Computed values

[r2SCAN+rVV10] K2O2 (Cmce): cohesion energy = 3.11 eV per atom
[BEEF-vdW] orpiment (As2S3): cell volume per atom = 28.9 Å3/atom [experiment: volume 23.14 Å³/atom (diffraction)]